r2SCAN+rVV10 gives SnCoNiS$_4$ [P4$_1$22] a maximum local magnetic moment of 0.84 Bohr magnetons, a spontaneous magnetization of 0.10 T, a magnitude of the spin polarization at the Fermi level of 100 % and an energy of the lowest non-ferromagnetic order relative to the ferromagnetic state of 10 meV per magnetic atom.
r2SCAN+rVV10 predicts that Mn$_3$ScP$_3$ [P2$_1$/m] has a maximum local magnetic moment of 3.13 Bohr magnetons, a spontaneous magnetization of 0.00 T, a magnitude of the spin polarization at the Fermi level of 0.00 % and an energy of the lowest non-ferromagnetic order relative to the ferromagnetic state of -169 meV per magnetic atom.
r²SCAN predicts that Fe$_5$Si [P$\bar{3}$m1] has a maximum local magnetic moment of 2.73 Bohr magnetons, a spontaneous magnetization of 2.12 T, a magnitude of the spin polarization at the Fermi level of 48 % and an energy of the lowest non-ferromagnetic order relative to the ferromagnetic state of 52 meV per magnetic atom.
r²SCAN gives Cr2PoTe2 [C2/c] a maximum local magnetic moment of 3.45 Bohr magnetons, a spontaneous magnetization of 0.54 T, a magnitude of the spin polarization at the Fermi level of 68 % and an energy of the lowest non-ferromagnetic order relative to the ferromagnetic state of 25 meV per magnetic atom.
r²SCAN gives Ru$_5$Co [P$\bar{6}$m2] a maximum local magnetic moment of 1.80 Bohr magnetons, a spontaneous magnetization of 0.00 T, a magnitude of the spin polarization at the Fermi level of 0.00 % and an energy of the lowest non-ferromagnetic order relative to the ferromagnetic state of -5 meV per magnetic atom.
r²SCAN predicts that Pd$_5$Ni$_3$Se [Amm2] (remark: the magnetic order is undecided) has a maximum local magnetic moment of 1.05 Bohr magnetons, a spontaneous magnetization of 0.00 T, a magnitude of the spin polarization at the Fermi level of 0.00 % and an energy of the lowest non-ferromagnetic order relative to the ferromagnetic state of -4 meV per magnetic atom.
r²SCAN predicts that Ir$_2$FeSc [Fm$\bar{3}$m] has a maximum local magnetic moment of 3.56 Bohr magnetons, a spontaneous magnetization of 0.92 T, a magnitude of the spin polarization at the Fermi level of 35 % and an energy of the lowest non-ferromagnetic order relative to the ferromagnetic state of 122 meV per magnetic atom.
r²SCAN predicts that Ni$_7$Co$_3$La$_2$ [P6/mmm] has a maximum local magnetic moment of 1.90 Bohr magnetons, a spontaneous magnetization of 0.49 T, a magnitude of the spin polarization at the Fermi level of 65 % and an energy of the lowest non-ferromagnetic order relative to the ferromagnetic state of 23 meV per magnetic atom.
r2SCAN+rVV10 predicts that V$_2$TaZrSe$_6$ [P2$_1$] has a maximum local magnetic moment of 2.21 Bohr magnetons, a spontaneous magnetization of 0.00 T, a magnitude of the spin polarization at the Fermi level of 0.00 % and an energy of the lowest non-ferromagnetic order relative to the ferromagnetic state of -42 meV per magnetic atom.
r²SCAN gives Co2Hf2NbN5 [P2/m] a maximum local magnetic moment of 2.06 Bohr magnetons, a spontaneous magnetization of 0.00 T, a magnitude of the spin polarization at the Fermi level of 0.00 % and an energy of the lowest non-ferromagnetic order relative to the ferromagnetic state of -43 meV per magnetic atom.
r²SCAN predicts that Pd$_2$CoFe$_5$N$_2$ [I4/mmm] has a maximum local magnetic moment of 2.75 Bohr magnetons, a spontaneous magnetization of 1.70 T, a magnitude of the spin polarization at the Fermi level of 74 % and an energy of the lowest non-ferromagnetic order relative to the ferromagnetic state of 66 meV per magnetic atom.
r²SCAN predicts that Nb$_{12}$MnO$_{11}$ [I4/mmm] (remark: the magnetic order is undecided) has a maximum local magnetic moment of 1.10 Bohr magnetons, a spontaneous magnetization of 0.04 T, a magnitude of the spin polarization at the Fermi level of 0.00 % and an energy of the lowest non-ferromagnetic order relative to the ferromagnetic state of -1 meV per magnetic atom.
r2SCAN+rVV10 gives SnCrAuTe$_5$ [P2$_1$/m] a maximum local magnetic moment of 3.37 Bohr magnetons, a spontaneous magnetization of 0.18 T, a magnitude of the spin polarization at the Fermi level of 57 % and an energy of the lowest non-ferromagnetic order relative to the ferromagnetic state of 34 meV per magnetic atom.
r²SCAN gives Zn$_3$Ba$_3$N$_4$ [P4/mmm] a maximum local magnetic moment of 0.27 Bohr magnetons, a spontaneous magnetization of 0.00 T and a magnitude of the spin polarization at the Fermi level of 0.00 %.
r2SCAN+rVV10 predicts that BaMn4As2Te2 [I4/mmm] has a maximum local magnetic moment of 3.98 Bohr magnetons, a spontaneous magnetization of 0.00 T and an energy of the lowest non-ferromagnetic order relative to the ferromagnetic state of -429 meV per magnetic atom.
r²SCAN gives MnDySi [Cmcm] (remark: 4f moments left out) a maximum local magnetic moment of 4.16 Bohr magnetons, a spontaneous magnetization of 0.00 T, a magnitude of the spin polarization at the Fermi level of 0.00 % and an energy of the lowest non-ferromagnetic order relative to the ferromagnetic state of -87.2 meV per magnetic atom. When MnDySi (Pnma) is measured, the ordered moment is 9.1 μB (for Dy, give or take 0.2, at 2 K, by neutron diffraction, on a powder).
r2SCAN+rVV10 gives TiMgLuH$_7$ [Pm] a maximum local magnetic moment of 0.53 Bohr magnetons, a spontaneous magnetization of 0.00 T and a magnitude of the spin polarization at the Fermi level of 1 %.
r²SCAN predicts that Ir$_3$Mn$_4$Ge [Pmmm] (remark: the magnetic order is undecided) has a maximum local magnetic moment of 3.73 Bohr magnetons, a spontaneous magnetization of 0.09 T, a magnitude of the spin polarization at the Fermi level of 30 % and an energy of the lowest non-ferromagnetic order relative to the ferromagnetic state of -220 meV per magnetic atom.
r²SCAN predicts that Os$_4$CoWSc$_2$B$_2$ [P2/m] has a maximum local magnetic moment of 0.98 Bohr magnetons, a spontaneous magnetization of 0.00 T, a magnitude of the spin polarization at the Fermi level of 0.00 % and an energy of the lowest non-ferromagnetic order relative to the ferromagnetic state of -16 meV per magnetic atom.
r2SCAN+U+rVV10 predicts that CoThCl6 [P42/mcm] (remark: the magnetic order is undecided) has a maximum local magnetic moment of 2.58 Bohr magnetons, a spontaneous magnetization of 0.00 T and an energy of the lowest non-ferromagnetic order relative to the ferromagnetic state of 0.0 meV per magnetic atom.
r²SCAN predicts that ScPdZnF$_7$ [C222$_1$] has a maximum local magnetic moment of 1.38 Bohr magnetons, a spontaneous magnetization of 0.00 T and an energy of the lowest non-ferromagnetic order relative to the ferromagnetic state of -33 meV per magnetic atom.
r²SCAN predicts that RuCoAs$_4$ [P2/m] has a maximum local magnetic moment of 0.24 Bohr magnetons, a spontaneous magnetization of 0.00 T and an energy of the lowest non-ferromagnetic order relative to the ferromagnetic state of -3 meV per magnetic atom.
GGA-PBEsol gives Ti3Nb2Fe3Ru2Sb5 [Imm2] (remark: the magnetic order is undecided) a maximum local magnetic moment of 0.73 Bohr magnetons, a spontaneous magnetization of 0.09 T, a magnitude of the spin polarization at the Fermi level of 36 % and an energy of the lowest non-ferromagnetic order relative to the ferromagnetic state of 0.0 meV per magnetic atom.
r²SCAN gives Ba3ScInN4 [P-1] a maximum local magnetic moment of 0.44 Bohr magnetons, a spontaneous magnetization of 0.00 T and a magnitude of the spin polarization at the Fermi level of 0.00 %.